{"compound": "Cd1 Se1 Te2 Zn2", "space_group": "Cm", "method": "r²SCAN+rVV10", "remark": "doubtful: it includes the strain energy of another functional's geometry", "formation energy [eV per atom]": -0.6}
{"compound": "chalcopyrite LiGaTe2", "space_group": "I-42d", "method": "r²SCAN", "hole mass (harmonic mean over directions) [m_e]": 0.363, "melting point [K]": 951.8, "measured": "melting point = 940 K (conventional and high-speed thermal analysis with static tensimetry)"}